{"formula": "ZrHfCl8", "sg": "P2", "xc": "PBE+D3(BJ)", "GH [GPa]": 6.48, "polycrystalline Young's modulus (Hill) [GPa]": 16.38, "highest Γ-point phonon frequency of the simulation cell [cm⁻¹]": 392.5, "mixing energy relative to HfCl4 and ZrCl4 in the P2/c structure [meV atom⁻¹]": -0.109, "Voigt-Reuss-Hill Poisson ratio ν_VRH": 0.264}
{"formula": "Ba2ZrTiO6", "sg": "P4/mmm", "xc": "MACE-MPA-0 (machine-learned potential)", "GH [GPa]": 91.31, "polycrystalline Young's modulus (Hill) [GPa]": 229.0, "c11 [GPa]": 282.2, "c12 [GPa]": 93.45, "c13 [GPa]": 93.51, "c33 [GPa]": 271.4}
{"formula": "zinc-blende GaP", "sg": "F-43m", "xc": "PBEsol+D3", "GH [GPa]": 50.20, "polycrystalline Young's modulus (Hill) [GPa]": 127.1, "c11 [GPa]": 136.0, "c12 [GPa]": 67.41, "c44 [GPa]": 64.80, "Voigt-Reuss-Hill Poisson ratio ν_VRH": 0.265, "expt.": "shear modulus 56.5 GPa, Young's modulus 142 GPa, C11 140.5 GPa (quoted from Yogurtcu et al. 1981), C12 63 GPa (293 K), C44 70.47 GPa (single crystal, 300 K), Poisson's ratio 0.31 (single crystal)"}
{"formula": "Ti2PbSrO6", "sg": "Fm-3m", "xc": "PBE", "GH [GPa]": 99.03, "polycrystalline Young's modulus (Hill) [GPa]": 249.0, "highest Γ-point phonon frequency of the simulation cell [cm⁻¹]": 781.4, "Voigt-Reuss-Hill Poisson ratio ν_VRH": 0.257, "isotropic aggregate VP [km/s]": 6.812, "isotropic aggregate VS [km/s]": 3.895}